[vdW-DF-cx] pyrite-type nickel disulfide (space group Pa-3, cubic): spin moment of Ni = 0.41 μB [lab value: ordered moment 1.17 μB (for Ni, 4.2 K, neutron powder diffraction)]
[revTPSS] dwornikite (NiSO4·H2O): spin moment of Ni = 1.64 μB
[HSE06+D3] infinite-layer NiLaO2: spin moment of Ni = 1.09 μB
[AM05] CdCl2-type nickel(II) chloride (remark: it relaxed far from the starting structure): spin moment of Ni = 1.43 μB [lab value: ordered moment 2.11 μB (for Ni)]
[vdW-DF-cx] Ni2ZrAl (space group Fm-3m): spin moment of Ni = 0.00 μB
[optB88-vdW] CdCl2-type NiI2 (space group R-3m): spin moment of Ni = 1.22 μB [lab value: ordered moment 1.6 μB (for Ni, at 4.2 K)]
[optB86b-vdW] inverse spinel nickel ferrite (space group Imma, orthorhombic): spin moment of Ni = 1.35 μB, spin moment of Fe = 3.49 μB [lab value: NiFe2O4 (inverse spinel, Fd-3m): ordered moment 2.22 μB (for Ni, octahedral B site, neutron diffraction), ordered moment 4.86 μB (for Fe, tetrahedral A site, neutron diffraction)]
[LAK] cubic Ni3MgC (space group Pm-3m, cubic): spin moment of Ni = 0.39 μB
[HSE] calcite-type nickel carbonate: spin moment of Ni = 1.74 μB [lab value: ordered moment 1.9 μB (for Ni, at 4.5 K, by neutron diffraction, on a powder)]
[BLYP] orthorhombic La4310 (space group Cmce, orthorhombic): spin moment of Ni = 1.07 μB
[revPBE] orthorhombic NiSO4 (nickel(II) sulfate) (space group Cmcm, orthorhombic): spin moment of Ni = 1.60 μB [lab value: ordered moment 2.1 μB (orthorhombic, for Ni, 4.2 K)]
[r2SCAN+D3] rutile nickel(II) fluoride (space group P4_2/mnm, tetragonal): spin moment of Ni = 1.70 μB [lab value: ordered moment 2 μB (rutile, for Ni)]
[PBEsol with its own U and V] monoclinic NiPS3 (nickel phosphorus trisulfide) (space group C2/m, monoclinic), geometry optimized at the r²SCAN+rVV10 level: spin moment of Ni = 1.51 μB [lab value: ordered moment 1.05 μB (monoclinic layered honeycomb, for Ni, quoted from earlier experiment)]
[AM05] hexagonal Ni5Pr (space group P6/mmm, hexagonal) (remark: 4f moments left out): spin moment of Ni = 0.33 μB
[r2SCAN+D4] cubic GaVNi2 (space group Fm-3m, cubic): spin moment of Ni = 0.00 μB, spin moment of V = 0.00 μB
[HSE06+D3] Ni2SiO4 (space group Fd-3m) (remark: D3 may have made this false): spin moment of Ni = 1.71 μB [lab value: Ni2SiO4 (Pnma): ordered moment 2.03 μB (for Ni, 2 K, neutron powder diffraction)]
[AM05] γ′-trinickel aluminide: spin moment of Ni = 0.24 μB [lab value: ordered moment 0.075 μB (cubic Cu3Au type (L1_2), for Ni, magnetisation)]
[r2SCAN+D3] tetragonal NiTa2O6 (nickel tantalate) (space group P4_2/mnm, tetragonal): spin moment of Ni = 1.65 μB [lab value: ordered moment 1.6 μB (for Ni, 1.5 K, neutron powder diffraction)]
[vdW-DF3-opt2] columbite-type nickel niobate: spin moment of Ni = 1.50 μB
[PBEsol with its own U and V] rhombohedral Ni3TeO6 (nickel orthotellurate) (space group R3, rhombohedral), lattice parameters and atomic positions from r2SCAN+U: spin moment of Ni = 1.70 μB [lab value: ordered moment 2.03 μB (for Ni, neutron powder diffraction)]
[DFT-LDA] kotoite-type nickel orthoborate: spin moment of Ni = 1.44 μB
[GGA-PBEsol] orthorhombic Ni3V2O8 (nickel orthovanadate) (space group Cmce, orthorhombic): spin moment of Ni = 1.42 μB [lab value: ordered moment 2.4 μB (single crystal, for Ni, 0.1 K, single-crystal neutron diffraction)]
[revTPSS] Heusler Ni2TiGa (space group Fm-3m): spin moment of Ni = 0.00 μB, spin moment of Ti = 0.00 μB
[RPBE] olivine-type lithium nickel phosphate: spin moment of Ni = 1.59 μB [lab value: ordered moment 2.2 μB (olivine, for Ni)]
[revPBE] orthorhombic Ni12LaB6 (space group Cmc2_1, orthorhombic): spin moment of Ni = 0.00 μB
[r2SCAN+D4] 6H-B phase of NiBa3Sb2O9: spin moment of Ni = 1.61 μB
[vdW-DF2] Heusler SnMnNi2 (space group Fm-3m, cubic): spin moment of Ni = 0.23 μB, spin moment of Mn = 3.60 μB
[OFR2] gamma-Ni31Si12: spin moment of Ni = 0.00 μB
[LAK] rhombohedral Ni3S2 (trinickel disulfide) (space group R32, rhombohedral): spin moment of Ni = 0.00 μB
[RPBE] CuAl2-type NiZr2: spin moment of Ni = 0.00 μB
[BEEF-vdW] NiWO4 (space group P2/c): spin moment of Ni = 1.55 μB [lab value: ordered moment 2.25 μB (for Ni, by neutron diffraction, on a single crystal)]
[optB86b-vdW] Ni2P (space group P-62m): spin moment of Ni = 0.00 μB